First-principles data

Compound, Space group, Case, measured, Method, Computed band gap [eV]
MnFe3, Cmmm, -, -, PBE, 0.00
TiZrO4, P-4m2, with the lattice vectors of HfZrO4, "unstrained TiZrO4 (alloy, Pbcn): band gap = 3.65 eV (diffuse reflectance at room temperature)", PBE, 2.04
AlInGa2O6, P-3m1, "biaxial ε∥ = -1%, (0001) plane", -, HSE06, 3.97
GeSi3C4, P3m1, "biaxial ε∥ = -1%, (0001) plane", -, HSE06@PBE, 2.86